## monoclinic lead orthoarsenate (C2/c, No. 15)
HSE06 results
volume per atom: 17 Å³ per atom
measured: Pb3(AsO4)2 (P21/c): volume 15.04 Å³/atom (diffraction)

## Ba5Bi3 (P63/mcm)
r2SCAN+rVV10 results
ρ_calc: 6.18 g cm⁻³
formation energy with respect to competing phases: -42 meV/atom
energy of cohesion: 3.50 eV atom⁻¹
measured: density 6.31 g/cm³ (Mn5Si3 type, X-ray diffraction)